Er2CdS4 spinel, geometry optimized with r2SCAN by r²SCAN0 (remark: 4f levels left out) -> calculated Eg 3.1 eV [experiment: optical gap 1.8 eV (spinel, approximate, optical absorption)]
wurtzite ZnO (P6_3mc), geometry optimized with r2SCAN by PBEsol-1/2 -> calculated Eg 3.4 eV [experiment: band gap 3.2 eV (300 K)]
NaVSi2O6 (C2/c) by revPBE+D3 -> calculated Eg 0.4 eV
AsI3 (R-3), r2SCAN+rVV10 optimized structure by QSGW with the vertex -> calculated Eg 3.2 eV [experiment: band gap 2.31 eV (90 K, indirect, optical absorption)]
xenotime-type ScPO4 by rev-vdW-DF2 -> calculated Eg 4.6 eV [experiment: optical gap 7.5 eV (powder, exciton peak in VUV luminescence excitation spectrum)]
Ba6Al4(B6O13)(B6O14)(BO3)2 (P-1), geometry optimized with r2SCAN by HSE06 with spin-orbit coupling -> calculated Eg 6.3 eV
Tl2CdSnSe4 (I-42m), r2SCAN+rVV10 optimized structure by r²SCAN0 -> calculated Eg 2.0 eV [experiment: band gap 1.39 eV (optical)]
VOCl (Pmmn) by PBEsol -> calculated Eg 0.0 eV [experiment: band gap 2.0 eV (bulk)]
SeO2 (P4_2/mbc) by B3LYP -> calculated Eg 5.3 eV
Sr2ZnSn2OS6 (P-42_1m) by rev-vdW-DF2 -> calculated Eg 1.8 eV [experiment: band gap 3.52 eV (tetragonal)]
Ca2Ge (Pnma), on the r2SCAN structure by B3LYP -> calculated Eg 1.2 eV
Ba3Gd2P4S16 (Pbcn) by HSE06 -> calculated Eg 3.5 eV
chalcostibite CuSbS2 (Pnma) by PBE0 -> calculated Eg 2.3 eV [experiment: band gap 1.5 eV (direct, p-type)]
K2PdSe10 (Pbam) by r²SCAN+D4 -> calculated Eg 1.1 eV
orthorhombic InVO4 by r²SCAN+D3 -> calculated Eg 3.6 eV
NaCrSi2O6 (C2/c) by SCAN -> calculated Eg 3.3 eV
Tl4Ta2S11 (P-1) by PBE -> calculated Eg 1.5 eV
tetragonal TlInSe2 (I4/mcm), on the r2SCAN+rVV10 structure by DD-r²SCANH with spin-orbit coupling -> calculated Eg 1.2 eV [experiment: band gap 1.1 eV]
CuAl2O4 (Fd-3m) by HSEsol -> calculated Eg 2.7 eV
Cs2ZnGe3Se8 (P2_12_12_1) by r²SCANh -> calculated Eg 2.4 eV [experiment: band gap 2.31 eV (orthorhombic)]
KCu3S2 (C2/m), on the r2SCAN structure by r²SCAN0 -> calculated Eg 2.5 eV [experiment: band gap 1.46 eV (powder, UV-vis absorption)]
CrOCl (Pmmn), r2SCAN+U+rVV10 relaxed structure by G0W0 from r²SCAN with spin-orbit coupling -> calculated Eg 3.1 eV [experiment: band gap 2.8 eV]
ReCl3 (R-3m) by optB88-vdW -> calculated Eg 0.9 eV
BaEr2ZnO5 (Pnma) by PBE0 (remark: 4f levels left out) -> calculated Eg 5.5 eV